## R-Nb2O5 (C2/m), -3% uniaxial strain along [001]
r2SCAN results
lattice constant a: 13.00 Å
lattice constant b: 3.832 Å
lattice constant c: 3.863 Å
density: 4.585 g/cm³
mean distance to the nearest neighbour: 1.867 Å
shortest distance from Nb to its first shell of neighbours: 1.797 Å
measured: unstrained Nb2O5 (phase not stated): density = 4.47 g/cm³ (theoretical (fully dense))

## Ba2NF (R-3m), +2.4% biaxial strain in the (0001) plane
r2SCAN results
strain normal to the (0001) plane: -2.379 %

## NiSn (P63/mmc), -1.5% uniaxial strain along [0001]
LDA results
volume: 16.3 Å³ per atom
measured: unstrained NiSn (P63/mmc): volume = 18.18 Å³/atom (diffraction)

## Ta3W2Nb (Cmm2)
HISS results
volume: 17.2 Å³ per atom